Simulation summary

At the PBEsol level, TaN (tantalum(III) nitride) (#189) shows a formation energy from the elements of -1.37 eV atom⁻¹. Experimentally, TaN (B35 type, P6/mmm) has a formation enthalpy of -59 kcal/mol (298 K).

At the vdW-DF-cx level, a (11-20)-oriented surface of TiNiSi4 (#166) (thickness t = 5.5 Å) (remark: doubtful: it includes the strain energy of another functional's geometry) shows a surface energy of 1.87 J/m².

At the RPBE level, neutral Be_Mg in BeMgO2 (#156) (36-atom simulation cell, with respect to the elemental phases) (remark: doubtful: it includes the strain energy of another functional's geometry) shows a formation energy E_f of -0.81 eV.

According to PBE, LuBiAl2O6 (R3) has a ρ of 8.153 g/cm^3, a mean nearest-neighbour distance of 1.986 angstrom, a unit cell dimension a of 5.342 angstrom, a c of 13.20 angstrom, a Bi–neighbour distance averaged over the 6 closest atoms of 2.410 angstrom and a Lu–neighbour distance averaged over the 6 closest atoms of 2.312 angstrom.

According to r²SCAN, the (001) surface of MgO (Fm-3m) (4.2 Å film) has a calculated minimum direct band gap of 4.012 eV. When bulk MgO (Fm-3m) is measured, the band gap is 7.8 eV.

According to PBEsol, neutral V_Te (next to 4 Bi and 2 Sb) in a sheet of Bi3SbSe3Te3 (20 atoms/cell) (remark: doubtful) has a work function Φ of 4.91 eV.

At the PBE level, a (10-10)-oriented surface of AuCuSn2 (#164) (thickness t = 14.9 Å) shows a work function Φ of 4.21 eV.

According to PBE, a (100)-oriented surface of KCdSb (#129) (thickness t = 19.2 Å) has a valence band maximum below the vacuum level of 3.21 eV.